Benchmark for Y3Si2O6Cl5 (C2/m)

Volume. Calculations give 19.41 Å³/atom with r²SCAN. In the lab it is 19.24 Å³/atom (diffraction).